formula	symmetry	case	theory	remark	result	expt.
ordered Si0.5Ge0.5O2	No. 4	+3% biaxial strain parallel to (001), zero out-of-plane strain	PBE	doubtful	m_h* (harmonic average over directions) 2.877 m_0	-
ordered Mo0.5W0.5S2	-	ultrathin sheet, uniaxially strained in-plane by +4.5%, normal to a shortest lattice vector	PW91	-	m_h* (harmonic average over directions) 2.005 m_0	-
goethite (HFeO2)	-	+1% isotropic strain within the (010) plane	PBE	-	m_h* (harmonic average over directions) 1.497 m_0; maximum atom-resolved spin moment 3.674 μB; strain-induced change in total energy 0.772 meV per atom; mean in-plane stress (negative in compression) 1.781 GPa	HFeO2 (Pnma): ordered moment = 3.64 μB (for Fe, at 65 K, by neutron diffraction, on a powder)
Mg2H2GeO5	No. 44	-	TPSS	-	m_h* (harmonic average over directions) 5.927 m_0	-
GaBPSb	P3m1	-	LDA	-	m_h* (harmonic average over directions) 0.244 m_0; shear modulus (VRH average) 68.45 GPa; Hill-averaged Young's modulus 166.1 GPa; elastic modulus C11 202.1 GPa; elastic modulus C12 52.13 GPa	-
Sn5ZnO6	No. 25	-2% uniaxial strain parallel to [010]	GLLB-SC	-	m_h* (harmonic average over directions) 0.740 m_0	-
AlBN2	No. 156	-	r²SCAN	-	m_h* (harmonic average over directions) 0.811 m_0	-
demicheleite-(Br) (BiSBr)	Pnma	-	PBE+D3(BJ)	-	m_h* (harmonic average over directions) 0.906 m_0	-
Bi2S3	Pnma	+2% uniaxial strain along [010]	LDA	-	m_h* (harmonic average over directions) 1.145 m_0	-
GaN	-	+2% isotropic strain within the (0001) plane	PBE	-	m_h* (harmonic average over directions) 0.336 m_0; strain-induced change in total energy 11.00 meV per atom; mean in-plane stress (negative in compression) 7.348 GPa	unstrained GaN (wurtzite, P63mc): hole mass = 0.8 m_e (approximate)
matlockite-type SrFCl	P4/nmm	-	PBEsol	-	m_h* (harmonic average over directions) 1.436 m_0	-
h-BN	No. 194	-1.5% uniaxial strain parallel to [0001]	rev-vdW-DF2	doubtful	m_h* (harmonic average over directions) 1.030 m_0	-
Al5InN6	No. 123	-	r²SCAN	-	m_h* (harmonic average over directions) 0.449 m_0	-
ordered MgS0.5Se0.5	No. 156	2 GPa	mBJ	doubtful	m_h* (harmonic average over directions) 0.839 m_0	-
double perovskite MgBa2TeO6	-	-	RPBE	doubtful	m_h* (harmonic average over directions) 1.222 m_0	-
Ca5As3H	P63/mcm	-2% biaxial strain in the (0001) plane	PBEsol	-	m_h* (harmonic average over directions) 0.154 m_0; strain-induced change in total energy 8.658 meV per atom; mean in-plane stress (negative in compression) -3.146 GPa	-